{"formula": "NbO4V", "sg": "No. 26", "xc": "PBEsol", "N(E) within ~0.4 eV of EF [states/eV per atom]": 0.552, "spin polarization near EF [%]": 77.92, "max. atomic spin moment ms [μ_B]": 1.359}
{"formula": "NNi8 (111)", "sg": "No. 225", "case": "film 4.1 angstroms in thickness", "xc": "HISS", "remark": "doubtful", "magnetic moment [μ_B/atom]": 0.8}
{"formula": "ZnInNO", "sg": "Pca21", "case": "(100) surface, 5.9 Å film", "xc": "HSE06", "calculated lowest direct band-gap energy E_dir [eV]": 1.749}
{"formula": "HoRu2Ge2", "sg": "I4/mmm", "xc": "PBEsol", "a [Å]": 4.209, "c-axis lattice parameter [Å]": 9.814, "mass per unit volume [g cm⁻³]": 9.785, "average nearest-neighbor distance ⟨dNN⟩ [Å]": 2.577, "shortest nearest-neighbor distance [Å]": 2.413, "experimental value": "a = 4.211, c = 9.801 Å (CeAl2Ga2 type)"}
{"formula": "hexagonal lithium peroxide", "sg": "No. 194", "case": "substitutional W impurity at the Li site (W_Li) (site 2 of 2), substitution level 1/16", "xc": "r2SCAN+SOC", "total spin magnetic moment of the cell [μ_B]": 0.979, "max. atomic spin moment ms [μ_B]": 0.235, "magnitude of the largest atomic orbital magnetic moment [μ_B]": 0.025}
{"formula": "AgAsS", "sg": "No. 62", "xc": "r2SCAN", "cell volume per atom [A^3/atom]": 23}
{"formula": "ZrTa5C6", "sg": "Cmmm", "case": "(010) surface, 20.1 Å film", "xc": "PET-MAD-S 1.6 (machine-learned potential)", "specific surface energy [J m-2]": 1.6}
{"formula": "C5OTi6", "sg": "No. 12", "case": "neutral missing Ti atom (V_Ti) (site 1 of 2), 36-atom supercell, elemental reference states", "xc": "PET-MAD-S 1.6 (machine-learned potential)", "energy of formation [eV]": 7.0}
{"formula": "Nb6O", "sg": "No. 12", "case": "substitutional C impurity at the O site (C_O), substitution level 1/4", "xc": "SevenNet-0 (machine-learned potential)", "energy of substitution [eV]": 1.0}
{"formula": "NO5Sc5", "sg": "No. 12", "xc": "SevenNet-0 (machine-learned potential)", "remark": "without LO-TO splitting", "highest phonon wavenumber at q = 0 (without LO–TO splitting) [cm⁻¹]": 443}
{"formula": "CS4Sc8", "sg": "No. 166", "xc": "MACE-MPA-0 (machine-learned potential)", "heat of formation [eV/atom]": -1.3}
{"formula": "C2N3Sc8 (110)", "sg": "No. 12", "case": "film 11.0 angstroms in thickness", "xc": "HSE06", "remark": "doubtful: it includes the strain energy of another functional's geometry", "specific surface energy [J m-2]": 1.7}
{"formula": "Mo2Se3Te", "sg": "No. 160", "case": "neutral Mo-on-Te antisite defect (Mo_Te), 24-site supercell", "xc": "DD-PBE0", "remark": "doubtful", "calculated largest spacing between adjacent energy levels near the Fermi level [eV]": 0.272, "calculated E_gap (HOMO-LUMO) [eV]": 0.272, "experimental value": "Mo2Se3Te (alloy, P63/mmc): optical gap = 1.42 eV (1 layer, photoluminescence peak)"}
{"formula": "MoTa3 (100)", "sg": "No. 12", "case": "film 13.8 angstroms in thickness", "xc": "r2SCAN", "average nearest-neighbor distance ⟨dNN⟩ [Å]": 2.740, "film thickness measured between the outermost atomic centers [Å]": 11.38, "shortest nearest-neighbor distance [Å]": 2.688}
{"formula": "MgTe", "sg": "F-43m", "case": "Bi substituting for Mg, 1 in 16", "xc": "r2SCAN", "total spin magnetic moment of the cell [μ_B]": 1, "max. atomic spin moment ms [μ_B]": 0.368}
{"formula": "LaCuAlSi2", "sg": "I-4m2", "xc": "PET-OMat-S (machine-learned potential)", "G_Hill [GPa]": 35.55, "isotropic Young's modulus in the Voigt–Reuss–Hill (VRH) scheme [GPa]": 94.72, "elastic constant C11 [GPa]": 152.7, "elastic constant C12 [GPa]": 52.71, "elastic constant C13 [GPa]": 79.61, "elastic constant C33 [GPa]": 118.5}
{"formula": "Ba2IrO4", "sg": "P4/mmm", "case": "neutral O vacancy, 28-atom cell", "xc": "CAM-B3LYP", "remark": "not the ground state", "calculated largest spacing between adjacent energy levels near the Fermi level [eV]": 4.388, "calculated E_gap (HOMO-LUMO) [eV]": 4.388, "total spin magnetic moment of the cell [μ_B]": 8, "max. atomic spin moment ms [μ_B]": 1.488, "experimental value": "Ba2IrO4 (I4/mmm): band gap = 0.11 eV (film, 295 K, optical absorption edge)"}
{"formula": "Al3Ba2Cu6Eu", "sg": "No. 12", "xc": "r2SCAN", "cell volume per atom [A^3/atom]": 22}
{"formula": "Pb2CdSSe2", "sg": "Imm2", "xc": "HSE06", "remark": "doubtful", "electron effective mass [m₀]": 0.18}
{"formula": "As3In8P4Sb", "sg": "No. 156", "case": "neutral Sb-on-P antisite defect (Sb_P) (site 3 of 4), 48-atom supercell, elemental reference states", "xc": "PBEsol", "energy of formation [eV]": 0.3}
{"formula": "AsAuSr", "sg": "No. 109", "xc": "r2SCAN", "a [Å]": 4.410, "c-axis lattice parameter [Å]": 15.48, "mass per unit volume [g cm⁻³]": 7.930, "average nearest-neighbor distance ⟨dNN⟩ [Å]": 2.826, "shortest nearest-neighbor distance [Å]": 2.552}
{"formula": "AgAlS2 (silver aluminum sulfide)", "sg": "No. 156", "case": "substitutional Li impurity at the Ag site (Li_Ag), substitution level 1/9", "xc": "HSE06", "energy of substitution [eV]": -2.0}
{"formula": "Cd2SnO4 (cadmium stannate)", "sg": "No. 55", "case": "neutral Sn interstitial (Sn_i), 28-atom supercell, elemental reference states", "xc": "HSE06", "remark": "doubtful: it includes the strain energy of another functional's geometry", "energy of formation [eV]": 6.2}
{"formula": "CdMg3O6Sn2", "sg": "No. 6", "case": "substitutional Cu impurity at the Sn site (Cu_Sn) (4-fold site), substitution level 1/4", "xc": "B3PW91", "calculated largest spacing between adjacent energy levels near the Fermi level [eV]": 2.253, "calculated E_gap (HOMO-LUMO) [eV]": 2.253, "total spin magnetic moment of the cell [μ_B]": 1, "max. atomic spin moment ms [μ_B]": 0.646}
{"formula": "β-Ti3Au", "sg": "Pm-3n", "xc": "HSEsol", "N(E) within ~0.4 eV of EF [states/eV per atom]": 0.631}
{"formula": "Mg12Zn2AlGa", "sg": "P4/mmm", "xc": "PET-OMat-S (machine-learned potential)", "isotropic aggregate VS [km s⁻¹]": 2.575, "elastic-constant Debye temperature TD [K]": 313.0}
{"formula": "Ag2Cl6Zr (11-20)", "sg": "No. 148", "case": "film 9.9 angstroms in thickness", "xc": "PBEsol", "average nearest-neighbor distance ⟨dNN⟩ [Å]": 2.383, "film thickness measured between the outermost atomic centers [Å]": 10.89, "shortest nearest-neighbor distance [Å]": 2.319}
{"formula": "Cu2HfSe3", "sg": "No. 2", "case": "substitutional I impurity at the Se site (I_Se) (next to 3 Cu and 3 Hf), substitution level 1/12", "xc": "PET-OMat-S (machine-learned potential)", "energy of substitution [eV]": 1.3}
{"formula": "HfPt2Si2", "sg": "I4/mmm", "xc": "TASK", "N(E) within ~0.2 eV of EF [states/eV per atom]": 0.466}
{"formula": "Mn4NbTi", "sg": "No. 164", "xc": "MS1", "remark": "doubtful: the cells may be in different spin or electronic states, so their differences needn't come from the stated change", "N(E) within ~0.4 eV of EF [states/eV per atom]": 1.280}
{"formula": "Ag2AlBaSe4", "sg": "No. 23", "xc": "PET-MAD-S 1.6 (machine-learned potential)", "remark": "doubtful; without LO-TO splitting", "highest phonon wavenumber at q = 0 (without LO–TO splitting) [cm⁻¹]": 347}
{"formula": "S6Se4Sn3Ti2", "sg": "No. 2", "case": "substitutional Cl impurity at the S site (Cl_S) (next to 1 Ti), substitution level 1/12", "xc": "r2SCAN+D3(BJ)", "energy of substitution [eV]": -1.2}